First-principles data

* In2TiO5 in Cmcm: LAK calculated direct band gap 3.615 eV
* NiZn2Al6 in P-62m: HISS frequency of the lowest Γ-point optical mode (negative values denote imaginary frequencies) 88.36 cm-1
* CaInCl3 in Cmcm: r²SCAN ε_∞ (isotropic average) 3.502, n_avg (long-wavelength limit, mean over directions) 1.871
* Co2HfSi2 in I4/mmm, -1% biaxial strain in the (110) plane: r²SCAN mean atomic volume 12.9 Å3/atom
* Cd5S4Se in R3m: PBEsol+D3 mean atomic volume 24.9 Å3/atom
* NbNiCuAl in P-6m2: LDA (VWN) average DOS within approximately ±0.2 eV of the Fermi level 0.478 states/eV per atom
* Sc4S3 in R-3m: LDA mean atomic volume 17.8 Å3/atom
* Zn2SiTe4 in I-42m: BLYP+U ε_∞ (isotropic average) 8.636, n_avg (long-wavelength limit, mean over directions) 2.939
* SnMgTe2 in P3m1: r2SCAN+rVV10 mean atomic volume 34.4 Å3/atom
* BaMgCu2P2 in P-3m1: PET-OMat-S (machine-learned potential) mean atomic volume 19.0 Å3/atom
* NaSbTe2 in R3m: PET-MAD-S 1.6 (machine-learned potential) mean atomic volume 32.3 Å3/atom
* SiS2 in Pna2_1: GGA-PBEsol (remark: without LO-TO splitting) ω_max(Γ) 562 cm-1 [measured: SiS2 (bulk chain structure of edge-sharing tetrahedra, Ibam): highest zone-centre phonon 630 cm⁻¹ (Raman)]
* SnCuGe in F-43m: AM05 K_0 83 GPa
* Sr2OI2 in Ibam, +2% biaxial strain in the (100) plane: r²SCAN E_strain 3.064 meV/atom, mean in-plane stress (negative in compression) 0.759 GPa
* TiAu2 in I4/mmm, +1.2% biaxial strain in the (100) plane: AM05 average DOS within approximately ±0.2 eV of the Fermi level 0.709 states/eV per atom, Fermi velocity averaged over the Fermi surface 1.987 10⁵ m/s, DOS spin polarization near E_F 19.39 %, maximum local spin moment 0.237 μB
* Li4GaBr5 in I4/m: r²SCAN E_form -1.54 eV atom⁻¹
* InAl3P2SbAs in Amm2, at 4.5 GPa: GGA-PBEsol calculated VBM–CBM gap 0.00 eV
* akimotoite (MgSiO3) in R-3: LDA (VWN) (remark: doubtful: it includes the strain energy of another functional's geometry) relative energy vs. the Cmcm polymorph -119.0 meV/atom
* Mg3ScAg4 in P4/mmm: GGA-PBEsol E_form -0.26 eV atom⁻¹
* Y2Co2SiGe in Imma: r²SCAN E_form -0.67 eV atom⁻¹
* Ta3Al2Si4 in C2: HSE average DOS within approximately ±0.2 eV of the Fermi level 0.141 states/eV per atom
* Y2IrAgC in P4/mmm: r²SCAN calculated VBM–CBM gap 0.00 eV
* Zr2VC2N in I4/mmm, on the lattice of Zr2TaC2N: LDA average DOS within approximately ±0.2 eV of the Fermi level 0.629 states/eV per atom, DOS spin polarization near E_F 13.41 %, maximum local spin moment 0.173 μB
* CaAgMgSi2 in I-4m2: GGA-PBEsol single-crystal elastic constant C33 159.0 GPa, single-crystal elastic constant C44 53.91 GPa, isotropic Poisson ratio (VRH) 0.229, polycrystalline longitudinal sound velocity 5.856 km/s, S-wave velocity of the polycrystalline material 3.474 km/s, Debye characteristic temperature from elastic data 426.6 K